γ-CuBr in F-43m, (110) surface, 11.9 Å film by RPBE (remark: doubtful: it includes the strain energy of another functional's geometry) → surface formation energy -0.18 J m-2
Ta4NbC5, (100) film, about 9 Å thick ({211} on the underlying cubic axes), with Hf for the outermost Ta by DFT (PBEsol) → calculated VBM–CBM gap 0.00 eV
TiTaSiGe in Pmn21, (100) surface, 7.0 Å film by revPBE → electronic DOS in a window of about ±0.2 eV centered on the Fermi energy 0.783 states/eV per atom
CrReO₄ in No. 215, N substituting for O, dopant: N, 12.5% by PBEsol+U → total spin moment per cell 9 μ_B, highest spin magnetic moment among all atomic sites 3.380 μ_B
(010)-oriented GaBO₂S surface in No. 46, 13.5 Å slab by DFT (PBE) (remark: doubtful: it includes the strain energy of another functional's geometry) → surface formation energy 0.37 J m-2
Si₂GeSn in No. 160, neutral native Sn interstitial, 52-atom cell, chemical potentials of the pure elements by r2SCAN meta-GGA (remark: doubtful: it includes the strain energy of another functional's geometry) → defect formation enthalpy ΔHf 2.94 eV
HfTiGe2 in Amm2, (010) surface, 5.6 Å film by DFT-LDA → surface formation energy 1.91 J m-2
TeSe in No. 3 by vdW-DF2 → average volume per atom 34.6 A^3/atom
NaBiSSe in No. 160, Zn substituting for Na, substitution level 1/7 by DFT (PBEsol) → unit cell dimension a 4.100 Å, unit-cell edge length c 20.29 Å, mean distance between the dopant and its 6 nearest neighbours 2.852 Å, relative variation of the volume per atom -1.072 %
LaYNb₂O₈ in No. 5 by RPBE (remark: doubtful: it includes the strain energy of another functional's geometry) → formation energy -2.98 eV/atom
Ir₂Pd₃ in No. 71 by PET-OMat-S (machine-learned potential) → bulk modulus 220 GPa
Mg16ScAl12 in I-43m, In substituting for Mg (16-fold site), 1 in 16 by DFT (PBEsol) → electronic DOS in a window of about ±0.4 eV centered on the Fermi energy 0.400 states/eV per atom
Mo₄S₇Se in No. 8 by r2SCAN meta-GGA (remark: doubtful: it includes the strain energy of another functional's geometry) → formation energy -0.95 eV/atom
rock-salt calcia by DFT-LDA → average volume per atom 13.1 A^3/atom; vs experiment: volume = 13.94 Å³/atom (298 K, diffraction)
InGaSSe in No. 186, isolated sheet, 4 ML by PBE+D3(BJ) → average nearest-neighbor distance 2.512 Å, out-of-plane distance between the outermost atoms 29.27 Å, average layer-to-layer distance 8.075 Å
(112̄0)-oriented LuYO₃ surface in No. 156, 5.4 Å slab by DFT (PBEsol) → conduction band minimum below the vacuum level 1.63 eV
B3As2Sb in P3m1, (11-20) surface, 5.2 Å film by DFT (PBEsol) → work function 5.32 eV
WAl12 in Im-3 by DFT (PBEsol) → electronic DOS in a window of about ±0.4 eV centered on the Fermi energy 0.337 states/eV per atom
B₄P₃N in No. 186 by GFN1-xTB (tight binding) → bulk modulus 198 GPa
Al₆P₅N in No. 157, neutral vacancy on the Al sublattice (site 1 of 3), supercell size: 36 atoms by DFT (PBEsol) → calculated largest energy gap near the Fermi level 1.071 eV, calculated energy separation between the highest filled and lowest empty states 0.000 eV
zinc-blende CdS in F-43m, (110) surface, 12.5 Å film by PET-OMAD-S (machine-learned potential) → surface formation energy 0.42 J m-2
GaAlN₂ in No. 8 by DFT (PBE) → unit cell dimension a 11.65 Å, b-axis lattice constant 3.173 Å, unit-cell edge length c 5.490 Å
GaTaO4 in I41/amd, (110) surface, 9.1 Å film by DFT (PBEsol) → conduction band minimum below the vacuum level 4.24 eV
lead bromoiodide (PbIBr), isolated sheet by HSE06 hybrid DFT → conduction band minimum below the vacuum level 3.66 eV
Ni2HgSi in P4/mmm, (110) surface, 16.1 Å film by DFT (PBE) → work function 4.64 eV
rock-salt CsCl in Fm-3m, (110) surface, 4.9 Å film by DFT-LDA (remark: doubtful: it includes the strain energy of another functional's geometry) → surface formation energy 0.22 J m-2
Ga2Al3As5 in R3m, (11-20) surface, 8.1 Å film by DFT (PBEsol) (remark: doubtful: it includes the strain energy of another functional's geometry) → surface formation energy 0.75 J m-2
NbMoTe₄ in No. 187, neutral vacancy on the Te sublattice (next to 3 Nb), 24-atom cell, chemical potentials of the pure elements by rev-vdW-DF2 → defect formation enthalpy ΔHf 1.95 eV
(010)-oriented AuCuSn₂ surface in No. 58, 10.9 Å slab by DFT (PBEsol) → surface formation energy 0.77 J m-2
SrPtSi in P213, (001) surface, 6.5 Å film by DFT (PBE) → surface formation energy 1.09 J m-2
GeSi5N8 in I-4, Bi substituting for Si (site 2 of 2), 1 in 10 by r2SCAN meta-GGA (remark: doubtful) → total spin moment per cell 1 μ_B
Ge3N4 in P31c, neutral N vacancy (site 1 of 4), 28-atom cell by DFT (PBEsol) → average outward displacement of the defect's nearest neighbors -0.076 Å, maximum host-atom displacement 0.128 Å